First-principles data

a (10-10)-oriented hcp nickel surface (4.2-Å-thick slab) was studied in r2SCAN+rVV10, where its magnetization M equals 0.82 Bohr magnetons per atom.
Within MACE-MPA-0 (machine-learned potential), an isolated sheet of Ge2SSe is found to have a ΔE_f of -0.23 eV/atom.
A neutral Cu vacancy (V_Cu) in tetragonal AsCu2Mn2Sb [No. 99] (24-atom simulation cell) was studied in LDA (remark: not the ground state), where its electronic density of states near the Fermi level (within about 0.4 eV) equals 0.645 states/eV per atom, its spin polarization near the Fermi level equals -28.28 %, its cell spin magnetic moment equals 28 μB and its largest atomic spin magnetic moment equals 3.458 μB.
Within vdW-DF-cx, the (11-20) surface of SrCd2PSb [P3m1] (9.0 Å film) is found to have a γ_surf of 0.72 J m⁻².
Within PET-OMat-S (machine-learned potential), a (001)-oriented HT-clinoenstatite magnesium metasilicate surface (9.8-Å-thick slab) is found to have a γ_surf of 1.07 J m⁻².
Within PBE+D3(BJ), an isolated sheet of monoclinic GaIn3SSe3 [No. 6] (number of layers: 1) (remark: doubtful) is found to have an ionization energy of 5.90 eV.
Within PBEsol, a neutral O vacancy (Vac_O) (next to 1 Sn and 2 V) in orthorhombic O4SnV [No. 65] (24-atom simulation cell) (remark: doubtful) is found to have an electronic density of states near the Fermi level (within about 0.4 eV) of 0.453 states/eV per atom.
Within SevenNet-l3i5 (machine-learned potential), Ca4Al6O13 [I-43m] is found to have a volume of 15.2 Å^3/atom. Experiment gives it a volume of 15.12 Å³/atom (diffraction).
monoclinic CdHg3Pb2Se2Te4 [No. 8] was studied in r2SCAN, where its average electron effective mass equals 0.24 m0.
Within PBE, Zr at a substitutional site (Zr_Ta) in bcc tantalum metal (1 of 32 replaced) is found to have a substitution energy E_sub of 0.51 eV.
Within SevenNet-0 (machine-learned potential), rhombohedral Al3GaO6 [No. 146] is found to have a volume of 9.1 Å^3/atom.
Ti3VO8 [C2/m] was studied in PBEsol, where its lattice constant a equals 9.152 Å, its unit cell dimension b equals 5.824 Å and its unit-cell edge length c equals 4.575 Å.
a (110)-oriented tetragonal HfN2Zr surface [No. 123] (4.6-Å-thick slab) was studied in LDA (VWN), where its electronic density of states near the Fermi level (within about 0.2 eV) equals 0.511 states/eV per atom.
Within LDA, zinc-blende carborundum is found to have a longitudinal acoustic velocity (polycrystalline average) of 12.18 km/s, a transverse wave speed c_T in a polycrystalline solid of 7.677 km/s and an elastic-constant Debye temperature T_D of 1159 K. Experiment gives SiC (F-43m) a longitudinal speed of sound of 11.2 km/s (cubic) and a Debye temperature of 1200 K (3C). Experiment gives SiC (phase not stated) a transverse speed of sound of 7.74 km/s (ceramic, SiC-B grade, density 3.23 g/cm3).
The (11-20) surface of InGaN2 [P3m1] (6.7 Å film) was studied in WC (remark: doubtful: it includes the strain energy of another functional's geometry), where its γ_surf equals 1.42 J m⁻².
Ga replacing Sn (Ga_Sn) in monoclinic PtS3SeSn [No. 6] (1 of 4 replaced) was studied in PBE+D3(BJ), where its substitution energy E_sub equals 0.25 eV.